Q: What does HSE give for the (010) facet of scandium tantalate (Pmn21) (12.6-Å-thick slab)?
A: The calculated bandgap is 5.5 eV.

Q: What does HSE give for K2CdGeSe4 (I-4)?
A: The calculated bandgap is 2.5 eV.

Task: estimate the HISS+SOC result for the (100) surface of La2ScGe2 (P4/mbm) (14.9 Å film).
Answer: calculated bandgap 0.0 eV

Q: What does r²SCAN+SOC give for the (010) surface of Ba2CN2I2 (C2/m) (9.5 Å film)?
A: The calculated bandgap is 3.6 eV.

Q: What does HSE give for the (10-10) facet of Pb5SnS4Se2 (P-3m1) (10.9-Å-thick slab)?
A: The calculated bandgap is 1.2 eV.

Q: What does r²SCAN+SOC give for the (100) facet of Pt5Cu4 (I4/mmm) (12.1-Å-thick slab)?
A: The calculated bandgap is 0.0 eV.

Q: What does r²SCAN give for the (10-11) facet of AlB2-type chromium diboride (3.9-Å-thick slab)?
A: The calculated bandgap is 0.0 eV.
In the lab, bulk CrB2 (P6/mmm) shows a band gap of 0 eV (a metal, no gap).

Task: estimate the LDA result for FePt2 (I4/mmm).
Answer: calculated bandgap 0.0 eV

Task: estimate the HSE result for a thin (110)-oriented layer of MgNi2Ga (around 8 angstroms thick, outermost gallium swapped out for indium).
Answer: calculated bandgap 0.0 eV

Q: What does PBEsol+DMFT give for a (0001) film of CrAl3 (about 9 Å thick)?
A: The calculated bandgap is 0.0 eV.

Q: What does PBEsol+DMFT give for Ni4Bi2Sb2As3P (P1)?
A: The calculated bandgap is 0.0 eV.

Task: estimate the HLE17 result for a thin (100)-oriented layer of NiAl2 (film thickness ca. 8 Å, Miller indices {100} in the underlying tetragonal lattice, Si substitution at the outermost Al positions).
Answer: calculated bandgap 0.0 eV

Q: What does HSEsol give for NbCoSi (F-43m)?
A: The calculated bandgap is 1.6 eV.

Task: estimate the HSE result for a thin (100)-oriented layer of SrMnSi (~10 Å thick, indexed on the ordered crystal's axes, outermost Sr replaced by Ca).
Answer: calculated bandgap 0.0 eV

Task: estimate the HSEsol result for the (010) facet of Rh2Si (Pnma) (7.8-Å-thick slab).
Answer: calculated bandgap 0.0 eV

Q: What does HSE06@PBE give for bismuth selenoiodide (Pnma)?
A: The calculated bandgap is 2.2 eV.
When it is measured, the optical gap is 1.28 eV (optical absorption).

Q: What does HSE12s give for the (010) facet of FeAs4 (C2/m) (11.2-Å-thick slab)?
A: The calculated bandgap is 0.3 eV.

Task: estimate the HSE result for the (11-20) facet of CaAg2S2 (P-3m1) (8.3-Å-thick slab).
Answer: calculated bandgap 1.9 eV

Task: estimate the HSE result for the (111) facet of carbon (Fd-3m) (6.2 Å slab, dangling bonds saturated with H).
Answer: calculated bandgap 3.7 eV
In the lab, C (diamond, Fd-3m) shows a band gap of 5.47 eV (undoped).

Task: estimate the r²SCAN+D4 result for Ga5AlP4Sb2 (Cm).
Answer: calculated bandgap 0.2 eV

Task: estimate the LDA result for MgCuP (P4/nmm) (remark: doubtful: the gap is so narrow that the bands may be crossed or inverted).
Answer: calculated bandgap 0.0 eV

Q: What does DD-r²SCANH give for Cd3SnAt8 (Pm)?
A: The calculated bandgap is 1.9 eV.

Task: estimate the HISS result for the (100) facet of MoAl4 (I4/m) (6.5-Å-thick slab).
Answer: calculated bandgap 0.0 eV

Task: estimate the HSEsol result for the (11-20) facet of Ga3AlAs3Sb (R3m) (10.2-Å-thick slab).
Answer: calculated bandgap 1.1 eV

Task: estimate the PBEsol+DMFT result for the (010) facet of Mo2Co3Si4 (Imm2) (11.6-Å-thick slab).
Answer: calculated bandgap 0.0 eV

Q: What does sX-LDA give for the (100) facet of ScAlGe (Cmcm) (9.8-Å-thick slab)?
A: The calculated bandgap is 0.0 eV.

Task: estimate the vdW-DF2 result for the (10-10) facet of IrAlF6 (R-3) (7.1-Å-thick slab).
Answer: calculated bandgap 0.4 eV

Q: What does HSE03 give for the (11-20) surface of CoAl (P3m1) (8.0 Å film)?
A: The calculated bandgap is 0.0 eV.
As measured, bulk CoAl (Pm-3m) has a band gap of 0 eV (metallic, no gap).

Task: estimate the HSE result for the (001) facet of AuCuIn (I4/mmm) (13.6-Å-thick slab).
Answer: calculated bandgap 0.0 eV

Task: estimate the HSE result for Cu2TiF6 (P-31m).
Answer: calculated bandgap 2.4 eV

Q: What does HISS give for the (001) facet of Ba2AuSe (Cmcm) (11.8-Å-thick slab)?
A: The calculated bandgap is 0.0 eV.

Q: What does r²SCAN give for the (110) facet of Sc3Ru2Ni (P4/mmm) (4.5-Å-thick slab)?
A: The calculated bandgap is 0.0 eV.